Calculations on Mg2Ag2Al (Immm) with r2SCAN yield an EFG V$_{zz}$ (Mg) of -0.59 ×10²¹ V/m², a Mg-site field-gradient asymmetry parameter of 0.36, an abs(C$_Q$) for Mg of 2.85 MHz, a highest Mg NQR frequency of 0.833 MHz, an EFG V$_{zz}$ (Ag) of 9.25 ×10²¹ V/m² and an Ag-site field-gradient asymmetry parameter of 0.65. With r2SCAN, we obtain for CaFe$_6$Ge$_6$ (Immm) an average Bader volume of Ca of 11.7 Å³, an average Bader volume of Fe of 11.9 Å³ and an average Bader volume of Ge of 17.0 Å³. With r2SCAN, we obtain for Tb$_3$NiSi$_2$ (Pnma) an average volume per atom of 22.0 Å³/atom. Calculations on the 193Ir Mössbauer parameters of Ag3Cl6F2Ir (C2/m) with r2SCAN yield an iridium isomer shift referenced to metallic iridium of -1.22 mm/s. With r2SCAN+rVV10, we obtain for C$_{12}$H$_{10}$Cl$_2$HgN$_2$ (P$\bar{1}$) a splitting of the top two valence bands of 0.11 eV. With r2SCAN+rVV10, we obtain for Sr3PdAs4 (Immm) a shortest As–As distance of 2.49 Å, a Pd–As nearest-neighbor distance of 2.50 Å and a Sr–As nearest-neighbor distance of 3.10 Å. Calculations on Rb2MnS3 (Cmce) with r2SCAN+rVV10 yield an EFG V$_{zz}$ (Mn) of 2.56 ×10²¹ V/m², a Mn-site field-gradient asymmetry parameter of 0.70, an abs(C$_Q$) for Mn of 20.5 MHz and a highest Mn NQR frequency of 5.69 MHz. With r2SCAN, we obtain for Ca$_3$Ga$_4$Ge$_4$ (Immm) a Ge 4p PDOS per atom integrated over occupied states of 3.1 and a centre of gravity of the occupied Ge 4p states with respect to the Fermi energy of -3.15 eV. With r2SCAN, we obtain for CaIn$_5$ (Immm) an average volume per atom of 26.1 Å³/atom. Calculations on Ba2RhCu3Sb4 (P-4m2) with r2SCAN yield a real permittivity ε′ at 633 nm of -2.2 and an ε″(633 nm) of 7.9. Calculations on MgIr$_2$Ge (Fm$\bar{3}$m) with r2SCAN yield an Ir 5d PDOS per atom integrated over occupied states of 8.3, a centre of gravity of the occupied Ir 5d states with respect to the Fermi energy of -3.73 eV, a Ge 4s PDOS per atom integrated over occupied states of 1.4, a centre of gravity of the occupied Ge 4s states with respect to the Fermi energy of -10.80 eV, a Ge 4p PDOS per atom integrated over occupied states of 3.0 and a centre of gravity of the occupied Ge 4p states with respect to the Fermi energy of -5.84 eV. With r2SCAN+rVV10, we obtain for C2H4AgN3S2 (P21/c) a formation energy per atom of -0.12 eV atom⁻¹. Calculations on the 197Au Mössbauer effect in LaAgAuIn (F$\bar{4}$3m) with r2SCAN yield a ΔE$_Q$(Au) of 0.00 mm/s. With r2SCAN, we obtain for Tm$_2$RuB$_6$ (Pbam) a CIE L* of 75, an a* coordinate in CIELAB color space of 0.00, a b* value of 2 and a C* (CIELAB color) of 2. With r2SCAN, we obtain for MnIr$_4$Ga$_3$ (I4/mmm) an Ir–Ga nearest-neighbor distance of 2.59 Å and a Mn–Ir nearest-neighbor distance of 2.64 Å. Calculations on K$_3$Pm$_2$SmO$_6$ (C2/m) with r2SCAN yield a m$_e$* (7° from c*) of 0.69 m_e and an electron effective mass perpendicular to that direction of 0.70 m_e. Calculations on Cs$_3$Co$_2$F$_9$ (C2/c) with r2SCAN+U yield a computed smallest direct gap of 2.35 eV. With r2SCAN, we obtain for AlAm$_3$O$_5$ (I4/mcm) a Drude plasma frequency of 0.60 eV, a v$_F$,rms of 0.57 ×10⁵ m/s, a λ × ρ$_0$ of 86.3 ×10⁻¹⁶ Ω m², a min. plasma freq. of 0.45 eV, an ω$_p$,max of 0.67 eV and a figure of merit ρλ along the optimal transport axis of 71.9 ×10⁻¹⁶ Ω m². With r2SCAN+rVV10, we obtain for Cs$_2$Th$_2$SnTe$_6$ (C2/m) a formation energy per atom of -1.25 eV atom⁻¹. Calculations on ordered Hg$_{0.5}$Zn$_{0.5}$S (Pmn2$_1$) with r2SCAN yield a shear modulus μ of 23.1 GPa, an E-modulus of 62.0 GPa, a Poisson's ratio (μ) of 0.34, a ρ$_{calc}$ of 6.08 g/cc, a bulk modulus (K) of 66.4 GPa and a universal elastic anisotropy index of 0.28. Calculations on K2Zn2BiAs (P-6m2) with r2SCAN+rVV10 yield a reflectance at 450 nm of 37 %, a reflectance at 550 nm of 37 %, a reflectance at 633 nm of 30 % and a reflectance at 650 nm of 29 %. Calculations on Mg2CdZn2S5 (I-4m2) with r2SCAN yield a Pugh's ductility index (B/G) of 2.75, a longitudinal sound velocity of 5.37 km s⁻¹, a transverse speed of sound of 2.66 km s⁻¹, an average speed of sound of 2.98 km s⁻¹, a Debye temperature θ$_D$ of 318 K and a κ$_L$,min of 0.76 W/(m K). Calculations on FeCo3Ga2 (P4/mmm) with r2SCAN yield a Fe 3d PDOS per atom integrated over occupied states of 6.6, a centre of gravity of the occupied Fe 3d states with respect to the Fermi energy of -3.45 eV, a Co 3d PDOS per atom integrated over occupied states of 7.9, a centre of gravity of the occupied Co 3d states with respect to the Fermi energy of -2.18 eV, a Ga 4s PDOS per atom integrated over occupied states of 1.1 and a centre of gravity of the occupied Ga 4s states with respect to the Fermi energy of -7.77 eV. Measurements on TiSi2 (Fddd) find a volume of 14.14 Å³/atom (diffraction). Calculations on TiSi$_2$ (titanium disilicide) (Pnma) with r2SCAN yield an average volume per atom of 14.4 Å³/atom.